MgPb3SnS5 (Cm) / r2SCAN meta-GGA / lattice constant a 13.74 Å / length of lattice vector b 4.081 Å / c-axis lattice parameter 10.22 Å
monoclinic Sn2Cu3Pd4 (C2/m, monoclinic) / GGA-PBEsol / enthalpy of formation -0.35 eV atom⁻¹
trigonal Cu7Ni2 (P-31m, trigonal) / DFT-LDA / electronic DOS in a window of about ±0.4 eV centered on the Fermi energy 0.569 states/eV per atom
tetragonal Cu3SbSe4 (I-42m, tetragonal), Nb_Sb center, 1 in every 4 substituted / MACE-MPA-0 (machine-learned potential) / energy of substitution -1.43 eV
rhombohedral KBr (R3m, rhombohedral) / r²SCAN+D4 / cell volume per atom 35.8 Å³/atom [expt.: KBr (Fm-3m): volume 35.94 Å³/atom (diffraction)]
cubic ordered Hf0.5Zr0.5V2 (F-43m, cubic), neutral Vac_V center, 24-atom supercell, referenced to the pure elements / AM05 (remark: doubtful: it includes the strain energy of another functional's geometry) / formation energy 2.24 eV
monoclinic Ge2Si(001) (P21, monoclinic), hydrogen-terminated film, 11.7 Å thick / r2SCAN meta-GGA / CBM depth below vacuum 3.57 eV
La8SnBi3Te4 (R-3m), neutral La vacancy (next to 3 Bi and 3 Te), 32-atom cell, from the pure elements / PET-OMat-S (machine-learned potential) / formation energy 2.54 eV
orthorhombic Hg2Cd2MgS5 (Imm2, orthorhombic), neutral S_i center, 30-atom supercell, referenced to the pure elements / MACE-MPA-0 (machine-learned potential) / formation energy 1.31 eV
Ta3Ru (Pm-3n), Zr substituting for Ta, 1 in 24 / MACE-MPA-0 (machine-learned potential) / energy of substitution 0.39 eV
orthorhombic Zr5Ge3 (Fmmm, orthorhombic), Ga_Ge center (9-fold site), 1 in every 12 substituted / r2SCAN meta-GGA / electronic DOS in a window of about ±0.4 eV centered on the Fermi energy 0.872 states/eV per atom
IrIn5 (I4/mcm), (100) surface, 10.6 Å film / BEEF-vdW / electronic DOS in a window of about ±0.2 eV centered on the Fermi energy 0.481 states/eV per atom